Calculated properties

## PtRuGeSi (Pmc2₁, No. 26)
LAK results
remark: doubtful: so small a gap may close between the k-points
calculated band gap: 0.02 eV

## ordered Cd₀.₅Zn₀.₅O (R-3m, No. 166)
LAK results
calculated band gap: 0.66 eV

## ordered GaP₀.₂₅As₀.₂₅Sb₀.₅ (Cm, No. 8)
HSE06@PBE results
calculated band gap: 0.89 eV

## ferroelectric LiNbO₃, at 1.5 GPa
HSE06@PBE results
calculated band gap: 5.48 eV
expt.: LiNbO3 (R3c) at ambient pressure: optical gap 3.83 eV (optical absorption)

## MoSeTe, isolated sheet
HSE06@PBE results
calculated band gap: 1.75 eV

## roquesite (CuInS₂)
WC results
calculated band gap: 0.16 eV
expt.: band gap 1.5 eV (chalcopyrite, 298 K)

## Al₄O₅ (Cmcm, No. 63)
PBE results
calculated band gap: 1.20 eV

## ordered Hf₀.₅Ti₀.₅Si (Pmc2₁, No. 26)
vdW-DF results
calculated band gap: 0.00 eV

## RePt₂Ni (P4/mmm, No. 123)
PBEsol results
calculated band gap: 0.00 eV

## PbTeO₃ (P2₁/m, No. 11), uniaxial strain ε = -2% along [010]
HSE06@PBE results
calculated band gap: 3.43 eV

## ordered Sn₀.₅Ge₀.₅O₂ (Cmmm, No. 65), uniaxial strain ε = +1% along [100]
WC results
calculated band gap: 0.46 eV

## MoSe₂, isolated sheet, +1.2% in-plane uniaxial strain perpendicular to the shortest lattice vector
LDA results
calculated band gap: 1.58 eV

## BC8 Si, biaxial ε∥ = +1.5%, (001) plane
LDA results
calculated band gap: 0.00 eV
expt.: unstrained Si (BC8, Ia-3): band gap 0.03 eV (direct)

## PbAl₂O₄ (Ama2, No. 40)
MS2 results
calculated band gap: 4.04 eV

## InSbSe₂Te, isolated sheet
r2SCAN+rVV10 results
calculated band gap: 0.79 eV

## LuGaO₃ (P6₃/mmc, No. 194), shear strain of +2.25% between the [0001] and [11-20] directions
HSE06@PBE results
calculated band gap: 4.01 eV

## ordered AlP₀.₅As₀.₅ (R3m, No. 160), shear strain of +1.2% between the [0001] and [1-100] directions
r2SCAN results
calculated band gap: 1.68 eV

## Nb2S5 (Pbam)
HSE06 results
calculated band gap: 0.94 eV

## ZrSnS₂Se₂, isolated sheet, uniaxial strain εxx = +1%, x ∥ shortest lattice vector
PBE results
calculated band gap: 0.00 eV

## HfZr₂NbN₄ (R3m, No. 160), uniaxial strain ε = +1.5% along [0001]
r2SCAN results
calculated band gap: 0.00 eV

## NaCdHBr₂ (Pmmm, No. 47), at 5 GPa
LDA results
calculated band gap: 1.26 eV

## MnP-type FeP (Pnma), +1.12% shear strain between [010] and [001]
PBEsol results
calculated band gap: 0.00 eV

## Al2TaNbO8 (Cm), +1.2% biaxial strain in the (010) plane
SCAN results
calculated band gap: 4.15 eV

## wurtzite AlN, biaxial ε∥ = -0.75%, (0001) plane
PBEsol results
calculated band gap: 4.23 eV
expt.: unstrained AlN (wurtzite, P63mc): band gap 5.9 eV (300 K)